Computed values

DFT-r2SCAN predicts that Na3Cr2CoO6 in C2/m has a largest spin moment on one atom of 2.850 μB.
DFT (LDA) gives Ga2AlN3 in P3m1 (+2.4% uniaxial strain along [11-20]) a lattice constant a of 3.131 Å, a lattice constant c of 15.18 Å, a density of 5.290 g/cm³, a mean distance to the nearest neighbour of 1.905 Å, a shortest distance from Ga to its first shell of neighbours of 1.920 Å and a longest distance from Ga to its first shell of neighbours of 1.944 Å.
PET-MAD-S 1.6 (machine-learned potential) gives wurtzite MgSe in P63mc a shear modulus (Hill average) of 17.30 GPa, a Young's modulus (Hill average) of 46.27 GPa, an elastic constant C11 of 72.95 GPa, an elastic constant C12 of 37.23 GPa, an elastic constant C13 of 33.67 GPa and an elastic constant C33 of 72.61 GPa.
PBE0@PBE gives Al12Sb3PAs8 in Cm (+1.5% biaxial strain in the (001) plane) a computed band gap of 2.6 eV.
MACE-MPA-0 (machine-learned potential) gives GaYP2 in P3m1 a volume of 26 Å³ per atom.
HSE06@PBE gives spinel CdIn2O4 a computed smallest direct gap of 2.360 eV.
DFT-PBEsol gives tetragonal Ruddlesden-Popper Sr3Hf2O7 a mean electron effective mass of 0.49 electron masses.
SevenNet-l3i5 (machine-learned potential) gives LaMnRuSi2 in I-4m2 a volume of 18 Å³ per atom.
SevenNet-l3i5 (machine-learned potential) predicts that CrMnSb2 in Pnnm (remark: without LO-TO splitting) has a highest zone-center phonon frequency of 202 cm⁻¹.
DFT (LDA) predicts that Ni3Cu3Sn2 in P-6m2 (+3% shear strain between [11-20] and [1-100]) has a density of states within about 0.2 eV of the Fermi level of 0.513 states/eV per atom, an energy relative to the unstrained cell of 1.863 meV/atom and a shear stress of 1.548 GPa.
SevenNet-l3i5 (machine-learned potential) predicts that ordered PbZr0.5Ti0.5O3 in P4/mmm (remark: without LO-TO splitting) has a highest zone-center phonon frequency of 720 cm⁻¹.
DFT-PBEsol predicts that Li4SrN2 in I41/amd (-0.5% biaxial strain in the (001) plane) has a volume of 14 Å³ per atom.
DFT-PBE predicts that ordered Si0.5Ge0.5 in Pmm2 has a computed band gap of 0.5 eV. Experimentally, Si0.5Ge0.5 (alloy, amorphous) has an optical gap of 1.43 eV (film, hydrogenated a-Si,Ge:H, about 50 at.% Ge, magnetron sputtered, Tauc plot).
AM05 gives CdMnSe2 in Pm (+3% biaxial strain in the (100) plane) a largest spin moment on one atom of 4.171 μB.
PBEsol+D3(BJ) gives Bi4AsO4I in C2/m (+2.25% uniaxial strain along [100]) a volume of 19 Å³ per atom.
optB86b-vdW gives CoIr2Si6 in P-3m1 (+2% uniaxial strain along [1-100]) a density of states within about 0.2 eV of the Fermi level of 0.335 states/eV per atom, an energy relative to the unstrained cell of 2.097 meV/atom and a uniaxial stress, positive in tension of 2.169 GPa.
B3LYP predicts that SrTi2GeO6 in P4/mmm (at 4 GPa) has a computed smallest direct gap of 3.950 eV.
PET-OMat-S (machine-learned potential) predicts that SnGeSb2Te5 in Cm (-1% uniaxial strain along [001]) has a volume of 33 Å³ per atom.
PET-OMat-S (machine-learned potential) predicts that Sn2Bi2Se5 in Cm (remark: without LO-TO splitting) has a highest zone-center phonon frequency of 152 cm⁻¹.
DFT-PBE gives a two-dimensional crystal of NbSe2 (+1.5% biaxial strain in its plane) a lowest optical phonon at the zone centre (negative if imaginary) of 120.0 cm⁻¹.
MACE-MPA-0 (machine-learned potential) gives ordered Hf0.25Zr0.75S2 in P4/mmm a shear modulus (Hill average) of 10.49 GPa, a Young's modulus (Hill average) of 30.45 GPa, an elastic constant C11 of 119.5 GPa, an elastic constant C12 of 118.7 GPa, an elastic constant C13 of 70.83 GPa and an elastic constant C33 of 168.3 GPa.
MACE-MPA-0 (machine-learned potential) gives In2AlBZrO6 in R3m a lowest optical phonon at the zone centre (negative if imaginary) of -66.64 cm⁻¹.
DFT-PBEsol predicts that CaGa2 in P63/mmc (-1% biaxial strain in the (0001) plane) has a computed band gap of 0.0 eV.
PET-OMat-S (machine-learned potential) predicts that B2 TiRu (+1.2% uniaxial strain along [110]) has a volume of 15 Å³ per atom. Experiment gives unstrained TiRu (Pm-3m) a volume of 14.42 Å³/atom (diffraction).